PET-OMAD-S (machine-learned potential) run on Au₃TaTe₄ in P-43m finished: G_Hill = 13.94 GPa, E_Hill = 35.19 GPa, C11 = 44.01 GPa, C12 = 15.02 GPa, C44 = 13.58 GPa, VRH Poisson's ratio = 0.262
MACE-MPA-0 (machine-learned potential) run on HfNb₃Zn₄ in I4/mmm finished: incompressibility = 144 GPa
PBEsol run on Rh₂ZnIn in P4/mmm finished: Θ_D (elastic) = 373.0 K
MACE-MPA-0 (machine-learned potential) run on CuIn in P6₃/mmc, +3% uniaxial strain along [1-100] finished: lowest q = 0 optical phonon frequency ν_opt (minus sign if imaginary) = 92.85 cm^-1
HSE06 run on CsKNaSb in P-3m1, -1.5% uniaxial strain along [11-20] (remark: without LO-TO splitting) finished: highest phonon wavenumber at q = 0 (without LO–TO splitting) = 151 cm^-1
rVV10 run on Hf₂TiSe₄S₂ in C2/m (remark: doubtful: differences from other cells or methods may come from unequal k-meshes, smearings or other settings) finished: lowest q = 0 optical phonon frequency ν_opt (minus sign if imaginary) = -80.08 cm^-1
PBEsol run on Ti₂VSn in P4/mmm, on the lattice of Ti2TaSn finished: calculated E_gap = 0.00 eV
PBEsol run on CdHg₃H₄Br₄ in P1 finished: mean bond length at the Cd site for 4-fold coordination = 2.667 Å
WC run on Ag₂Ga₂STe₃ in C2, at 4.5 GPa finished: calculated E_gap = 0.91 eV
r²SCAN+rVV10 run on ZrRuBr₆ in P31m, on the lattice of ZrRuI6 (remark: without LO-TO splitting) finished: highest phonon wavenumber at q = 0 (without LO–TO splitting) = 247 cm^-1
HSE06@PBE run on rock-salt zinc oxide in Fm-3m finished: calculated minimum direct band gap = 3.802 eV [experiment: ZnO (P63mc): band gap 3.37 eV (powder, 10 K, photoluminescence)]
r2SCAN run on ScNiSn in F-43m (remark: without LO-TO splitting) finished: highest phonon wavenumber at q = 0 (without LO–TO splitting) = 228 cm^-1
PET-OMat-S (machine-learned potential) run on Ca₄Co in Pm-3m finished: longitudinal wave speed c_L in a polycrystal = 4.622 km/s, aggregate shear-wave velocity V_S = 2.682 km/s, Θ_D (elastic) = 273.9 K
r2SCAN run on Zn₂GeO₄ (zinc germanate) in I-42m finished: cell volume per atom = 13.1 Å³ per atom [experiment: Zn2GeO4 (R-3): volume 13.41 Å³/atom (diffraction)]
r2SCAN run on tetragonal Fe2B in I4/mcm, at 16 GPa finished: magnetic moment per atom = 1.48 μB/atom [experiment: Fe2B (I4/mcm) at ambient pressure: saturation moment per atom 1.27 μB (0 K, absolute saturation)]
PBEsol run on BNbO₄ in I4₁/amd finished: incompressibility = 274 GPa